DFT results

Crystal; Space group; Method; Calculated band gap E_g [eV]; expt.
NH4HCO2; Pc; HSE; 6.4; -
ZnInAsSe; P-4m2; r2SCAN+rVV10; 0.5; -
Sr2ZnTeO6; I4/m; HSE; 3.5; Sr2ZnTeO6 (C2/m): band gap 4.14 eV (powder, 298 K, diffuse reflectance)
Ag2BeSnS4; I-4; G0W0 with spin-orbit coupling; 2.2; -
Na3LaO3; P-31m; HSE; 4.3; -
BaMgFe4O7; Cc; r2SCAN+U; 1.7; -
ordered AgIn0.5Ga0.5TeSe; C2; HSE; 1.1; -
ThSe2Br2; P-1; HSE; 2.8; -
YAl3N4; Cm; r²SCAN; 3.0; -
Ba2MgP2; Cmc2_1; HSE; 1.6; -
Mn5Ga; Cmmm; r²SCAN; 0.0; -
Ba3P2S8; P-3m1; HSE; 3.1; -
pyrochlore La2Hf2O7; -; HSE; 6.0; La2Hf2O7 (pyrochlore, Fd-3m): optical gap 5.55 eV (film, indirect, annealed at 950 C, transmittance Tauc plot)
Li2Mg3Si2; R-3m; r²SCAN; 0.0; -
murdochite-type Ni6MnO8; -; r2SCAN+U; 2.4; -
S; R-3; HSE; 2.9; S (Fddd): band gap 2.6 eV (300 K)